Calculated properties

Formula & Space group & System & Functional & Remark & Result & experimental value \\
\hline
GaSiS & No. 166 & temperature: 300 & Boltzmann equation in r²SCAN+D4 & - & mean lattice thermal conductivity at 300 K by the Boltzmann equation in r2SCAN 24.23 W/(m K); lattice thermal conductivity in r2SCAN with dispersion forces at 300 K in the worst direction 2.90 W/(m K); ratio of the best direction's lattice thermal conductivity to the worst's at 300 K by the Boltzmann equation in r2SCAN 12.05; mean width of the phonons, as a share of their frequency, in r2SCAN with dispersion forces at 300 K 0.5 %; share of the lattice thermal conductivity that is tunnelling between modes at 300 K by the Boltzmann equation in r2SCAN 0.00 % & - \\
Ag$_2$ZnSiTe$_4$ & No. 82 & temperature: 300 & Boltzmann equation in r²SCAN & - & mean lattice thermal conductivity at 300 K by the Boltzmann equation in r2SCAN 1.24 W/(m K); lattice thermal conductivity in its worst direction at 300 K by the Boltzmann equation in r2SCAN 1.22 W/(m K); ratio of the best direction's lattice thermal conductivity to the worst's at 300 K by the Boltzmann equation in r2SCAN 1.02; mean width of the phonons, as a share of their frequency, at 300 K by the Boltzmann equation in r2SCAN 3.82 %; share of the lattice thermal conductivity that is tunnelling between modes at 300 K by the Boltzmann equation in r2SCAN 7.02 % & - \\
Na$_2$LaAg(BO$_3$)$_2$ & No. 14 & temperature: 300 & Boltzmann equation in r²SCAN & - & mean lattice thermal conductivity at 300 K by the Boltzmann equation in r2SCAN 1.02 W/(m K); lattice thermal conductivity in its worst direction at 300 K by the Boltzmann equation in r2SCAN 0.86 W/(m K); ratio of the best direction's lattice thermal conductivity to the worst's at 300 K by the Boltzmann equation in r2SCAN 1.29; mean width of the phonons, as a share of their frequency, in r2SCAN at 300 K 5.0 %; share of the lattice thermal conductivity that is tunnelling between modes in r2SCAN at 300 K 42 % & - \\
Ta$_2$O$_5$ (tantalum pentoxide) & No. 59 & temperature: 300 & Boltzmann equation in r²SCAN & - & mean lattice thermal conductivity at 300 K by the Boltzmann equation in r2SCAN 10.48 W/(m K); lattice thermal conductivity in r2SCAN at 300 K in the worst direction 4.82 W/(m K); ratio of the lattice thermal conductivity in r2SCAN at 300 K in the best direction to that in the worst 3.6; mean width of the phonons, as a share of their frequency, in r2SCAN at 300 K 2.8 %; share of the lattice thermal conductivity that is tunnelling between modes at 300 K by the Boltzmann equation in r2SCAN 4.87 % & Ta2O5 (phase not stated): thermal conductivity = 0.12 W/(m K) (cross-plane, 0.5-2.0 um sputtered film on silicon) \\
MgSi$_{10}$C$_{10}$ & No. 160 & temperature: 300 & Boltzmann equation in r²SCAN & - & mean lattice thermal conductivity at 300 K by the Boltzmann equation in r2SCAN 109.79 W/(m K); lattice thermal conductivity in its worst direction at 300 K by the Boltzmann equation in r2SCAN 47.85 W/(m K); ratio of the best direction's lattice thermal conductivity to the worst's at 300 K by the Boltzmann equation in r2SCAN 2.94; mean width of the phonons, as a share of their frequency, at 300 K by the Boltzmann equation in r2SCAN 0.29 %; share of the lattice thermal conductivity that is tunnelling between modes at 300 K by the Boltzmann equation in r2SCAN 0.24 % & - \\
strontium calcium cobalt nitride SrCaCo$_2$N$_2$ & No. 123 & temperature: 300 & Boltzmann equation in r²SCAN & without scattering by spins & mean lattice thermal conductivity at 300 K by the Boltzmann equation in r2SCAN 26.78 W/(m K); lattice thermal conductivity in r2SCAN at 300 K in the worst direction 8.09 W/(m K); ratio of the lattice thermal conductivity in r2SCAN at 300 K in the best direction to that in the worst 7.9 & - \\
copper gold vanadium selenide Cu$_2$AuVSe$_4$ & No. 144 & temperature: 300 & Boltzmann equation in r²SCAN & - & mean lattice thermal conductivity at 300 K by the Boltzmann equation in r2SCAN 1.12 W/(m K); lattice thermal conductivity in its worst direction at 300 K by the Boltzmann equation in r2SCAN 1.09 W/(m K); ratio of the best direction's lattice thermal conductivity to the worst's at 300 K by the Boltzmann equation in r2SCAN 1.06; mean width of the phonons, as a share of their frequency, at 300 K by the Boltzmann equation in r2SCAN 2.54 %; share of the lattice thermal conductivity that is tunnelling between modes at 300 K by the Boltzmann equation in r2SCAN 8.08 % & - \\
cesium indium arsenide Cs$_3$In$_{13}$As$_{10}$ & No. 160 & temperature: 300 & Boltzmann equation in r²SCAN+rVV10 & - & mean lattice thermal conductivity at 300 K by the Boltzmann equation in r2SCAN 1.79 W/(m K); lattice thermal conductivity in its worst direction at 300 K by the Boltzmann equation in r2SCAN 1.73 W/(m K); ratio of the best direction's lattice thermal conductivity to the worst's at 300 K by the Boltzmann equation in r2SCAN 1.12; mean width of the phonons, as a share of their frequency, at 300 K by the Boltzmann equation in r2SCAN 1.28 %; share of the lattice thermal conductivity that is tunnelling between modes at 300 K by the Boltzmann equation in r2SCAN 8.45 % & - \\
Cs3BaBiZrTe3 & P21/c & temperature: 300 & Boltzmann equation in r²SCAN & - & mean lattice thermal conductivity at 300 K by the Boltzmann equation in r2SCAN 0.20 W/(m K); lattice thermal conductivity in its worst direction at 300 K by the Boltzmann equation in r2SCAN 0.17 W/(m K); ratio of the best direction's lattice thermal conductivity to the worst's at 300 K by the Boltzmann equation in r2SCAN 1.30; mean width of the phonons, as a share of their frequency, in r2SCAN at 300 K 4.7 %; share of the lattice thermal conductivity that is tunnelling between modes in r2SCAN at 300 K 53 % & - \\
ZnGeTeO6 & P321 & temperature: 300 & Boltzmann equation in r²SCAN & - & mean lattice thermal conductivity at 300 K by the Boltzmann equation in r2SCAN 7.36 W/(m K); lattice thermal conductivity in r2SCAN at 300 K in the worst direction 6.70 W/(m K); ratio of the best direction's lattice thermal conductivity to the worst's at 300 K by the Boltzmann equation in r2SCAN 1.15; mean width of the phonons, as a share of their frequency, at 300 K by the Boltzmann equation in r2SCAN 1.33 %; share of the lattice thermal conductivity that is tunnelling between modes at 300 K by the Boltzmann equation in r2SCAN 6.54 % & - \\
Rb-Tl-Ga-Sn compound Rb$_2$TlGaSn$_4$ & No. 9 & temperature: 300 & Boltzmann equation in r²SCAN & - & mean lattice thermal conductivity at 300 K by the Boltzmann equation in r2SCAN 0.54 W/(m K); lattice thermal conductivity in its worst direction at 300 K by the Boltzmann equation in r2SCAN 0.51 W/(m K); ratio of the best direction's lattice thermal conductivity to the worst's at 300 K by the Boltzmann equation in r2SCAN 1.13; mean width of the phonons, as a share of their frequency, at 300 K by the Boltzmann equation in r2SCAN 3.50 %; share of the lattice thermal conductivity that is tunnelling between modes at 300 K by the Boltzmann equation in r2SCAN 23.34 % & - \\
Cs$_2$Rb$_2$Ag$_2$In$_5$GaTe$_{12}$ & No. 15 & temperature: 300 & Boltzmann equation in r²SCAN & - & mean lattice thermal conductivity at 300 K by the Boltzmann equation in r2SCAN 0.21 W/(m K); lattice thermal conductivity in its worst direction at 300 K by the Boltzmann equation in r2SCAN 0.18 W/(m K); ratio of the best direction's lattice thermal conductivity to the worst's at 300 K by the Boltzmann equation in r2SCAN 1.30; mean width of the phonons, as a share of their frequency, in r2SCAN at 300 K 6.5 %; share of the lattice thermal conductivity that is tunnelling between modes in r2SCAN at 300 K 60 % & - \\
MnGe$_3$O$_8$ & No. 71 & temperature: 300 & Boltzmann equation in r²SCAN & without scattering by spins & mean lattice thermal conductivity at 300 K by the Boltzmann equation in r2SCAN 39.06 W/(m K); lattice thermal conductivity in r2SCAN at 300 K in the worst direction 31.8 W/(m K); ratio of the best direction's lattice thermal conductivity to the worst's at 300 K by the Boltzmann equation in r2SCAN 1.58 & - \\
AlC$_2$P & No. 115 & temperature: 300, grain: 20 & Boltzmann equation in r²SCAN & - & mean lattice thermal conductivity at 300 K by the Boltzmann equation in r2SCAN 279.39 W/(m K); lattice thermal conductivity in its worst direction at 300 K by the Boltzmann equation in r2SCAN 241.96 W/(m K); ratio of the best direction's lattice thermal conductivity to the worst's at 300 K by the Boltzmann equation in r2SCAN 1.23; mean width of the phonons, as a share of their frequency, at 300 K by the Boltzmann equation in r2SCAN 0.20 %; share of the lattice thermal conductivity that is tunnelling between modes at 300 K by the Boltzmann equation in r2SCAN 0.00 %; mean lattice thermal conductivity in r2SCAN at 300 K in grains of 20 nm 30.4 W/(m K) & - \\
Tl2SiTe3 & P21/c & temperature: 300 & Boltzmann equation in r²SCAN+rVV10 & - & mean lattice thermal conductivity at 300 K by the Boltzmann equation in r2SCAN 0.28 W/(m K); lattice thermal conductivity in its worst direction at 300 K by the Boltzmann equation in r2SCAN 0.24 W/(m K); ratio of the best direction's lattice thermal conductivity to the worst's at 300 K by the Boltzmann equation in r2SCAN 1.29; mean width of the phonons, as a share of their frequency, at 300 K by the Boltzmann equation in r2SCAN 5.70 %; share of the lattice thermal conductivity that is tunnelling between modes at 300 K by the Boltzmann equation in r2SCAN 36.00 % & - \\
LiAlO$_2$ (lithium aluminate) & No. 62 & temperature: 300, grain: 20 & Boltzmann equation in r²SCAN+rVV10 & - & mean lattice thermal conductivity at 300 K by the Boltzmann equation in r2SCAN 18.06 W/(m K); lattice thermal conductivity in its worst direction at 300 K by the Boltzmann equation in r2SCAN 14.28 W/(m K); ratio of the best direction's lattice thermal conductivity to the worst's at 300 K by the Boltzmann equation in r2SCAN 1.71; mean width of the phonons, as a share of their frequency, at 300 K by the Boltzmann equation in r2SCAN 1.11 %; share of the lattice thermal conductivity that is tunnelling between modes at 300 K by the Boltzmann equation in r2SCAN 4.21 %; mean lattice thermal conductivity in r2SCAN with dispersion forces at 300 K in grains of 20 nm 9.2 W/(m K) & LiAlO2 (P41212): thermal conductivity = 13.5 W/(m K) (300 K, experimental value quoted from Ortiz et al.) \\